Computed values

beta-gallium(II) sulfide, applied [11̄00]–[0001] shear of +1.2% by HSE06+D3 (remark: without LO-TO splitting) => highest zone-center phonon frequency 369 cm-1; vs measured: unstrained GaS (layered hexagonal, P63/mmc): highest zone-centre phonon = 359 cm⁻¹ (Raman spectroscopy)
BiTeF [P3m1], -0.8% uniaxial strain along [11-20] by HSE06+D3 => calculated smallest direct gap 1.889 eV, energy relative to the unstrained cell -0.008 meV/atom, uniaxial stress, positive in tension -0.442 GPa